Computed values

[DFT (PBEsol)] SnPbF4 (space group P4/mmm) (remark: doubtful: the cell and its end members may not have kept one structure): enthalpy of mixing ΔH_mix from the Fm-3m end members PbF2 and SnF2 = 0.333 meV per atom
[DFT (PBEsol)] TiGeSb, (100) surface slab, thickness ~7 Å, Bi replacing the outermost Sb atoms: vacuum work function = 4.1 eV
[DFT (PBEsol)] hexagonal close-packed lutetium, (0001) surface plane, 10.7 Å thick film: E_surf = 1.3 J m-2
[DFT (PBEsol)] Hg6SeTe5 (space group Cm): cell volume per atom = 34 Å³/atom
[DFT (PBEsol)] KMo2AgC2 (space group P-6m2), neutral Ag interstitial, 24-atom cell (remark: doubtful: the average over energy may be far from the value at the Fermi level itself, and can even change the other way): N(E) within ~0.4 eV of E_F = 0.518 states/eV per atom
[DFT (PBE)] MnP, (001) film, about 9 Å thick, with Sb for the outermost P: theoretical electronic band gap = 0.0 eV
[DFT (PBEsol)] In4BiP3 (space group I4mm): ρ = 6.584 g/cm³, mean NN distance = 2.730 angstrom, lattice parameter a = 6.432 angstrom, unit-cell edge length c = 9.280 angstrom, mean Bi–neighbor distance (4 nearest neighbors) = 2.987 angstrom, mean P–neighbor distance (4 nearest neighbors) = 2.701 angstrom
[PBE+D3(BJ)] Pt3Se4Te2 (space group P3m1), 2D slab, 1-layer slab: mean NN distance = 2.578 angstrom, vertical distance between the top and bottom atoms = 12.58 angstrom, lattice parameter a = 3.850 angstrom
[DFT-LDA] MgZnO2 (space group Cm), (010) surface, 6.5 Å film: mean NN distance = 1.889 angstrom, film thickness (nucleus to nucleus) = 4.950 angstrom, shortest interatomic distance = 1.838 angstrom
[DFT (PBE)] ordered Mg0.25Zn0.75O (space group Pm), Zn(Mg) (q = 0) defect, 32-atom cell, chemical potentials of the pure elements (remark: doubtful: it includes the strain energy of another functional's geometry): ΔE_f = 2.1 eV
[DFT (PBEsol)] Ta2PdS6 (space group C2/m), 2D slab, 1-layer slab: N(E) within ~0.2 eV of E_F = 0.161 states/eV per atom
[vdW-DF-C09] ordered Mg0.2Zn0.8S0.2Se0.8 (space group R3m): hole conductivity effective mass (directional harmonic mean) = 0.316 m_0
[rev-vdW-DF2] ordered Li2ScTa0.5Nb0.5S4 (space group C2/m) (remark: doubtful: it includes the strain energy of another functional's geometry): enthalpy of mixing ΔH_mix from the P2/m end members Li2ScTaS4 and Li2ScNbS4 = -1.998 meV per atom
[DFT-LDA] silicon diselenide (space group Ibam), V(Se) (q = 0) defect, 36-atom host supercell, Si-rich regime (remark: doubtful: it includes the strain energy of another functional's geometry): ΔE_f = 1.5 eV
[PBE+D3(BJ)] ordered W0.5Mo0.5S2 (space group P-3m1), S(Mo) (q = 0) defect, 48-atom simulation cell: theoretical largest energy gap near the Fermi level = 0.293 eV, theoretical energy gap between occupied and unoccupied states = 0.000 eV [measured: undoped W0.5Mo0.5S2 (alloy, P63/mmc): band gap = 1.4 eV (photoluminescence at ambient conditions)]
[DFT (PBEsol)] ordered NaMnP0.5As0.5 (space group P4mm): lattice parameter a = 3.756 angstrom, unit-cell edge length c = 7.162 angstrom